DFT results

Cs2ZnCl2F3 (Cmmm, orthorhombic) by HSE06 → volume 23.7 Å³ per atom
Ti5W3 (P4/mmm) by HSE12 → volume 16.5 Å³ per atom
Ca2Sb2O7 (calcium pyroantimonate) (C2/m, monoclinic) by r2SCAN → volume 16.1 Å³ per atom; vs lab value: Ca2Sb2O7 (Fd-3m): volume = 12.27 Å³/atom (diffraction)
ordered Cd0.6Hg0.4Se (R3m, rhombohedral), (10-10) biaxial strain, ε = +1% by PBEsol+D3(BJ) → volume 28.5 Å³ per atom
Ag2Sb2O7 (C2/m, monoclinic) by MACE-MPA-0 (machine-learned potential) (remark: doubtful: it relaxed to a cell whose proportions differ from the given one's by over 8%) → volume 16.1 Å³ per atom
GaBNP (Pmc21, orthorhombic), -1.2% [100] uniaxial strain by PET-MAD-S 1.6+D3(BJ) (machine-learned potential) → volume 11.6 Å³ per atom
ScSbS2F2 (Pmn21, orthorhombic) by SCAN+rVV10 → volume 20.0 Å³ per atom
CaMg2Ni2 (I4/mmm, tetragonal) by rMS-RPBEl → volume 19.6 Å³ per atom
ordered In1.5Al0.5S3 (Cm, monoclinic) by r2SCAN+D3(BJ) → volume 22.4 Å³ per atom
ordered In0.25Ga0.25Al0.5Sb0.5As0.5 (Cm, monoclinic) by r2SCAN → volume 22.2 Å³ per atom
VPd (Pmma, orthorhombic), +0.75% [100] uniaxial strain by PBEsol → volume 13.7 Å³ per atom
Hg2Ag3 (C2/m, monoclinic) by r2SCAN → volume 19.1 Å³ per atom